With r²SCAN, we obtain for Cd2Hg4Se3S3 (P1) (+1% biaxial strain in the (010) plane) (remark: doubtful: the gap is so narrow that the bands may be crossed or inverted) a theoretical smallest direct gap of 0.027 eV. With r²SCAN+D3(BJ), we obtain for ZrMo2O8 (P-3m1) a theoretical smallest direct gap of 3.658 eV. With PBEsol, we obtain for an atomically thin sheet of osmium rhenium oxide (OsReO6) (+0.8% biaxial strain in its plane) a density of states N(E) averaged over approximately E_F ± 0.2 eV of 0.417 states/eV per atom, a DOS spin polarization near E_F of 9.43 %, a maximum site-projected spin moment of 0.549 Bohr magnetons and an avg. in-plane σ_2D (tension > 0) of 2.769 N/m. With HSE06, we obtain for the Sc-Rh-Pt compound Sc3Rh2Pt (No. 123) (remark: doubtful) a density of states N(E) averaged over approximately E_F ± 0.2 eV of 0.316 states/eV per atom. With PET-OMat-S (machine-learned potential), we obtain for the Fe-Co-Pt-Ni compound Fe2Co3Pt2Ni (No. 38) a G_VRH of 59.40 GPa, a polycrystalline Young's modulus (Hill) of 161.5 GPa, a Poisson's ratio (Hill) of 0.360, a polycrystalline longitudinal elastic wave velocity v_l of 4.694 km/s, a transverse elastic wave velocity in the polycrystal of 2.196 km/s and a Debye temperature derived from elastic moduli of 317.8 K. Calculations on tin platinum selenide (Sn3Pt2Se10) (No. 164) with BEEF-vdW yield a density of states N(E) averaged over approximately E_F ± 0.4 eV of 0.126 states/eV per atom. Calculations on C7H5BrO2 (P21) with r²SCAN+rVV10 yield an electron effective mass of 3.97 m₀. With DSH, we obtain for Br4 C4 S3 (No. 2) a theoretical smallest direct gap of 4.077 eV. Calculations on titanium iron silicide (TiFeSi2) (No. 225) with OFR2 yield a density of states N(E) averaged over approximately E_F ± 0.2 eV of 0.713 states/eV per atom, an average v_F of 3.201 10⁵ m/s, a DOS spin polarization near E_F of 36.00 % and a maximum site-projected spin moment of 1.046 Bohr magnetons. Calculations on Al4 As3 In3 P4 (No. 160) (at 6 GPa) with vdW-DF-cx yield a theoretical smallest direct gap of 1.177 eV. With LDA, we obtain for Pt2 S5 Se1 Ti1 (No. 156) (+2% biaxial strain in the (0001) plane) (remark: doubtful: the gap is so narrow that the bands may be crossed or inverted) a theoretical electronic band gap of 0.10 eV. Calculations on the Ru-Co-Cu-Al compound Ru3CoCu6Al2 (No. 8) with HSE06 (remark: doubtful: it includes the strain energy of another functional's geometry) yield a ΔH_f of -0.08 eV atom⁻¹. With HSE06, we obtain for B1 Ga1 N2 (No. 160) a lowest ω_opt(Γ) (< 0 if imaginary) of 272.6 cm^-1. With rVV10, we obtain for tin vanadium rhenium sulfide (Sn2VReS8) (No. 44) an average volume per atom of 20.4 A^3/atom. Calculations on C1 Cl2 La2 (No. 164) with PET-OMat-S+D3(BJ) (machine-learned potential) yield a lowest ω_opt(Γ) (< 0 if imaginary) of -157.3 cm^-1. Calculations on tiemannite (HgSe) (on the lattice of CdSe) with MACE-MPA-0+D3(BJ) (machine-learned potential) (remark: without LO-TO splitting) yield a top zone-centre optical mode of 124 cm^-1. Experiment gives unstrained HgSe (F-43m) a highest zone-centre phonon of 132 cm⁻¹ (far-infrared reflectivity). With r²SCAN+D3(BJ), we obtain for C8H8Br4 (No. 14) (+2.25% biaxial strain in the (001) plane, other dimensions held) a m_h* (harmonic average over directions) of 1.645 m₀, a strain energy of 0.945 meV per atom and a mean in-plane normal stress in the tension-positive convention of 0.478 GPa. With r²SCAN, we obtain for the Ir-Ni-Cu-Al compound Ir2NiCu2Al5 (No. 8) (-3% biaxial strain in the (010) plane) a unit cell dimension a of 11.61 Å, a b lattice parameter of 4.211 Å, a cell length c of 6.673 Å, a ρ_calc of 8.593 g cm⁻³, a mean NN distance of 2.408 Å and a shortest center-to-vertex distance in the Cu coordination polyhedron of 2.392 Å. Calculations on the Ta-Mn-In compound Ta2MnIn (No. 123) with PET-OMat-S (machine-learned potential) yield a lowest ω_opt(Γ) (< 0 if imaginary) of 68.94 cm^-1. With r²SCAN-L, we obtain for the Nb-Ru-Al compound NbRu4Al3 (No. 65) a density of states N(E) averaged over approximately E_F ± 0.4 eV of 0.486 states/eV per atom. Calculations on lanthanum cobalt platinum silicide (LaCoPtSi2) (No. 129) (spins ferromagnetic) with OFR2 yield a net magnetic moment μ of 0.09 μB per atom. Calculations on InGa6As3Sb4 (R3m) with PET-OMat-S (machine-learned potential) yield a ΔH_f of -0.17 eV atom⁻¹. Calculations on IrPtNi3Al5 (P4mm) (+2.4% biaxial strain in the (001) plane, other dimensions held) with BLYP yield a density of states N(E) averaged over approximately E_F ± 0.2 eV of 0.354 states/eV per atom. Calculations on Ru4RhNi (P3m1) with r²SCAN+rVV10 yield an average volume per atom of 13.0 A^3/atom. With PBEsol+SOC, we obtain for KLiMnO2 (C2/m) (spins ferromagnetic) a maximum site-projected spin moment of 4.226 Bohr magnetons and a maximum absolute local orbital moment of 0.002 Bohr magnetons. With HSE06, we obtain for ruthenium cobalt silicide (Ru6CoSi7) (No. 123) (remark: without LO-TO splitting) a top zone-centre optical mode of 501 cm^-1. With r²SCAN, we obtain for yttrium scandium indium nitride (Y3Sc2In2N7) (No. 139) a theoretical electronic band gap of 0.76 eV. Calculations on C1 Ga1 La1 Sc1 Y1 (No. 47) (+0.8% biaxial strain in the (001) plane) with r²SCAN yield an average volume per atom of 23.1 A^3/atom. With PBEsol+D3(BJ), we obtain for C20 Cl14 N4 (No. 2) (at 3 GPa) a m_h* (harmonic average over directions) of 3.586 m₀. Calculations on hafnium niobium tin sulfide (HfNbSnS6) (No. 163) with r²SCAN+D3(BJ) yield a unit cell dimension a of 6.293 Å, a cell length c of 11.56 Å, a ρ_calc of 4.881 g cm⁻³ and a mean NN distance of 2.498 Å. With r²SCAN, we obtain for titanium bismuth arsenide (Ti2BiAs) (No. 166) a ρ_calc of 7.806 g cm⁻³, a mean NN distance of 2.637 Å, a unit cell dimension a of 3.785 Å, a cell length c of 19.52 Å and a mean Ti-site bond distance (CN = 3) of 2.536 Å. Calculations on B7 N1 P6 (No. 119) with LDA (remark: doubtful: it includes the strain energy of another functional's geometry) yield a ΔH_f of -0.45 eV atom⁻¹.